Simulation summary

compound  space group  system  functional  result  experimental value
NbW2  Cmmm  (100) surface plane, thickness t = 9.5 Å  GGA-PBEsol  DOS within ~0.2 eV of EF 0.880 states/eV per atom  -
FeNi7  P4/mmm  neutral Ni vacancy (site 1 of 3), 32-atom cell  r2SCAN meta-GGA  average outward displacement of the defect's nearest neighbors -0.028 Å; maximum host-atom displacement 0.070 Å  -
Sn2Ge5Si9  P1  Mg substituting for Sn (next to 2 Ge and 2 Si), 1 in 4  HSE06 hybrid DFT  calculated energy of the lowest unoccupied state relative to the highest occupied state 0.000 eV  -
ordered Cs0.5K0.5C  Pnma  (010) surface plane, thickness t = 8.8 Å  HSE06 hybrid DFT  ionization potential (IP) 4.1 eV  -
BSeTa  R-3m  neutral native tantalum interstitial, 24-atom supercell  HSE06+D3(BJ)  DOS within ~0.4 eV of EF 0.358 states/eV per atom  -
HfNZr2  Immm  (010) surface plane, thickness t = 6.6 Å  r2SCAN meta-GGA  workfunction 3.5 eV  -
ClO3PbV  Pnma  (001) surface plane, thickness t = 7.1 Å  HSE06 hybrid DFT  calculated band-gap energy 3.7 eV  bulk ClO3PbV (Pnma): band gap 2.25 eV (powder, diffuse reflectance)
Cu2Pd5Ti  I4/mmm  (100) surface plane, thickness t = 5.9 Å  EAM (force field)  specific surface energy 1.6 J m⁻²  -